DFT results

1. monoclinic In3Al2P4As (#8), neutral P interstitial, pure-element reservoirs, 30-atom supercell: DFT (PBEsol) defect formation energy 3.09 eV
2. orthorhombic tungsten(IV) telluride, nanosheet, 2 ML: DFT (r2SCAN) DOS near EF (about ±0.2 eV) 0.148 states/eV per atom
3. rhombohedral GeSi3(11-20) slab (#160), film thickness: 7.8 Å, termination: H: hybrid DFT (HSE06) calculated minimum vertical band gap 1.866 eV
4. trigonal Cd4S2SeTe (#156), Au substitutional on Cd (next to 1 S and 3 Se), 1 out of 16: DFT (PBE) (remark: doubtful: it includes the strain energy of another functional's geometry) substitution energy 1.94 eV
5. monoclinic RuCoIrNiSi8 (#10): DFT (PBE) (remark: doubtful: the cell and its end members may not have kept one structure) energy of mixing ΔE_mix (reference states: RuCo2NiSi8 and RuIr2NiSi8, both in space group P2/m) -4.403 meV atom⁻¹
6. monoclinic NbWSi4(100) slab (#12), 16.1 Å slab: DFT (PBE) surface energy γ 2.08 J m-2
7. tetragonal CoCuAl2(110) slab (#123), 6.1 Å slab: MACE-MPA-0 (machine-learned potential) surface energy γ 1.50 J m-2
8. B20 cobalt monosilicide(001) slab (#198), 6.6 Å slab: DFT (PBE) mean nearest-neighbour (NN) spacing 2.306 Å, slab thickness between the outermost nuclei 5.116 Å, minimum distance between any two atoms 2.288 Å
9. cubic CoPd3(111) slab (#221), 6.7 Å slab: EAM (force field) surface energy γ 1.59 J m-2
10. tetragonal CsNaAu2 (#123): revPBE DOS near EF (about ±0.2 eV) 0.074 states/eV per atom
11. orthorhombic HfZr3CN3 (#38): PET-MAD-S 1.6 (machine-learned potential) ΔEf -1.79 eV atom⁻¹
12. orthorhombic Ti2HgSn(110) slab (#47), 7.3 Å slab: DFT (r2SCAN) (remark: doubtful: it includes the strain energy of another functional's geometry) surface energy γ 1.14 J m-2
13. WGeSi, film, in (001) orientation,, approximately 12 Å in thickness, {101}-oriented in the parent tetragonal frame, titanium in place of the outermost germanium: DFT (PBEsol) calculated band gap 0.00 eV
14. cubic sodium tetrathioantimonate: SevenNet-l3i5+D3(BJ) (machine-learned potential) average volume per atom 21.5 Å³/atom; vs experimental value: Na3SbS4 (P-421c): volume = 23.39 Å³/atom (diffraction)
15. monoclinic Al4N3F3(100) slab (#5), 16.2 Å slab: DFT (PBEsol) mean nearest-neighbour (NN) spacing 1.861 Å, slab thickness between the outermost nuclei 15.55 Å, minimum distance between any two atoms 1.799 Å
16. trigonal CdZn7S8 (#156), Ag substitutional on Cd, 1 out of 4: DFT (PBE) substitution energy 1.64 eV
17. orthorhombic Ga2AlSb3(010) slab (#44), 19.5 Å slab: RPBE (remark: doubtful: it includes the strain energy of another functional's geometry) surface energy γ 0.35 J m-2
18. rhombohedral Hg2STe(11-20) slab (#160), 8.8 Å slab: DFT (PBEsol) mean nearest-neighbour (NN) spacing 2.560 Å, slab thickness between the outermost nuclei 7.518 Å, minimum distance between any two atoms 2.478 Å
19. rutile-type silicon(IV) oxide, neutral Si vacancy, periodic cell with 24 atoms: DFT (PBEsol) (remark: doubtful: the moment doesn't fit the electron count, so bands are partly filled on this k-mesh) net magnetic moment of the simulation cell (spin only) 3.072 μ_B, largest on-site spin moment 0.453 μ_B
20. orthorhombic PtPd2Ni3Si3 (#38): DFT (PBEsol) bulk modulus 220 GPa
21. BaSrZr2O6 (I-42m): DFT (PBE) (remark: doubtful) mean nearest-neighbour (NN) spacing 2.236 Å, c-axis lattice parameter 8.453 Å
22. Nb2CP MAX phase, neutral P vacancy, pure-element reservoirs, 32-atom supercell: DFT (r2SCAN) defect formation energy 2.56 eV
23. cadmoselite (cadmium(II) selenide), (10-10)-oriented surface, 3.7 Å slab: HSE06@PBE E_vac − E_VBM 6.11 eV; vs experimental value: CdSe (wurtzite, P63mc): ionisation energy = 6.62 eV (photothreshold)
24. trigonal WSiC2 (#156), neutral W vacancy (site 2 of 2), periodic cell with 32 atoms: AM05 DOS near EF (about ±0.4 eV) 0.302 states/eV per atom
25. SnGe5S3Se3, nanosheet: DFT (PBEsol) (remark: doubtful) E_vac − E_VBM 4.48 eV
26. trigonal VCrMo2N4(11-20) slab (#164), 4.2 Å slab: SevenNet-0 (machine-learned potential) surface energy γ 1.80 J m-2
27. orthorhombic CoNiB2(010) slab (#38), 8.8 Å slab: DFT (PBE) work function Φ 4.92 eV
28. hexagonal titanium monoaluminide (#187): DFT (PBEsol) lattice parameter a 2.846 Å, c-axis lattice parameter 4.623 Å
29. tetragonal CdZnTe2 (#115), neutral Cd vacancy, pure-element reservoirs, 32-atom supercell: DFT (PBEsol) defect formation energy 2.32 eV
30. NiAs-type chromium monoantimonide(10-10) slab (#194), 6.7 Å slab: DFT (LDA) (remark: doubtful) DOS near EF (about ±0.2 eV) 0.876 states/eV per atom
31. tetragonal CaBe2Ge2(100) slab (#129), 4.0 Å slab: DFT (PBE) surface energy γ 0.88 J m-2
32. orthorhombic In3GaN2As2 (#42): PET-OMat-S (machine-learned potential) bulk modulus 76 GPa